Computed values

LDA run on ScAlO3 (R3m) finished: reciprocal of the direction-averaged inverse hole effective mass = 0.883 mₑ
rev-vdW-DF2 run on Sn4AsF4Cl (Cm), +1% biaxial strain in the (010) plane finished: average volume per atom = 21.5 Å^3/atom
PET-MAD-S 1.6 (machine-learned potential) run on rhombohedral Nb₂TaC₃ (R32), [0001] axis strained uniaxially by +1.5% finished: lowest q = 0 optical phonon frequency ν_opt (minus sign if imaginary) = 139.7 cm^-1
PBEsol run on NaCl-type RbBr (remark: without LO-TO splitting) finished: highest optical phonon frequency at Γ = 86 cm^-1 [measured: RbBr (Fm-3m): highest zone-centre phonon = 88 cm⁻¹ (film, far-infrared transmission)]
PBEsol run on monoclinic SnGe₃Si₂As₈ (Pm) finished: As-site bond distance averaged over the first neighbor shell = 2.448 angstrom
PET-OMat-S (machine-learned potential) run on rhombohedral TiHfGe₂ (R3̄m) finished: average volume per atom = 18.8 Å^3/atom
GLLB-SC run on cubic Ti₂SrBaO₆ (Fm3̄m), ε_biax = +1.5% in the (001) plane, all other strains zero finished: average electron effective mass = 0.79 mₑ
SevenNet-0 (machine-learned potential) run on orthorhombic InSc₄N₅ (Immm) finished: shear modulus (VRH average) = 97.33 GPa, isotropic Young's modulus in the Voigt–Reuss–Hill (VRH) scheme = 249.2 GPa, ν (Hill average) = 0.280, polycrystalline longitudinal sound velocity = 7.868 km s⁻¹, S-wave velocity of the polycrystalline material = 4.347 km s⁻¹, Debye characteristic temperature from elastic data = 634.2 K
LDA run on Pt2Se3Te (P-3m1), -1% biaxial strain in the (0001) plane finished: D(E) averaged from about 0.4 eV below to about 0.4 eV above E_F = 0.326 states/eV per atom
PBE run on tetragonal TiZrBa₂O₆ (P4mm), P4mm starting geometry (remark: without LO-TO splitting) finished: highest optical phonon frequency at Γ = 725 cm^-1
MACE-MPA-0 (machine-learned potential) run on hexagonal Co₆TiGe₆ (P6/mmm) finished: enthalpy of formation = -0.30 eV atom⁻¹
optB86b-vdW run on rhombohedral GaPb (R3̄m) finished: D(E) averaged from about 0.2 eV below to about 0.2 eV above E_F = 0.455 states/eV per atom, ⟨v_F⟩ = 12.15 10⁵ m/s